{"compound": "Ba2GeO4", "space_group": "I4/mmm", "method": "SOGGA11-X", "calculated E_g (direct) [eV]": 6.653}
{"compound": "NbNiSi", "space_group": "P4/nmm", "method": "r2SCAN", "V/N [Å^3/atom]": 13}
{"compound": "ZrRuRhGa", "space_group": "F-43m", "method": "PBEsol", "V/N [Å^3/atom]": 15}
{"compound": "F6MnTl", "space_group": "R-3", "method": "r2SCAN", "magnetization M [μB per atom]": 0.5}
{"compound": "CoCu3", "space_group": "Pm-3m", "method": "LDA", "magnetization M [μB per atom]": 0.3}
{"compound": "trinickel disulphide", "space_group": "R32", "method": "r2SCAN", "phonon-limited basal-plane resistivity at 300 K [μΩ-cm]": 18.03, "phonon-limited resistivity along the c axis at 300 K [μΩ-cm]": 18.71, "electron-phonon coupling constant λ": 0.166, "electronic mean free path at T = 300 K [nm]": 10.76}
{"compound": "double perovskite barium lutetium tantalate", "method": "BEEF-vdW", "remark": "without LO-TO splitting", "top zone-centre optical mode [cm⁻¹]": 792}
{"compound": "S3Se3SnW2", "space_group": "Cm", "system": "-1.6% biaxial strain in the (001) plane", "method": "rVV10", "remark": "without LO-TO splitting", "top zone-centre optical mode [cm⁻¹]": 352}
{"compound": "CaCl2I2Rb2", "space_group": "I4/mmm", "method": "MACE-MPA-0 (machine-learned potential)", "V/N [Å^3/atom]": 39}
{"compound": "AlFe2Mo", "space_group": "Fm-3m", "method": "PBEsol", "remark": "not the ground state", "E_form [eV per atom]": -0.2}
{"compound": "Sr2PdSe", "space_group": "R-3m", "method": "PBEsol", "remark": "without LO-TO splitting", "top zone-centre optical mode [cm⁻¹]": 159}
{"compound": "MgZrAuZn", "space_group": "F-43m", "method": "PBEsol", "remark": "without LO-TO splitting", "top zone-centre optical mode [cm⁻¹]": 248}
{"compound": "CN3Ta2Ti2", "space_group": "Pm", "method": "MACE-MPA-0 (machine-learned potential)", "V/N [Å^3/atom]": 11}
{"compound": "CuGa2Mg6", "space_group": "P-62m", "method": "optB88-vdW", "remark": "doubtful: it includes the strain energy of another functional's geometry", "E_form [eV per atom]": -0.1}
{"compound": "Au2GaInSe2Te2", "space_group": "C2", "method": "r2SCAN", "V/N [Å^3/atom]": 29}
{"compound": "BiNbO4", "space_group": "Pbcn", "method": "HSE06", "calculated E_g (direct) [eV]": 3.764, "expt.": "BiNbO4 (P-1): optical gap = 3.36 eV (at an unstated temperature, by diffuse reflectance, on a polycrystal)"}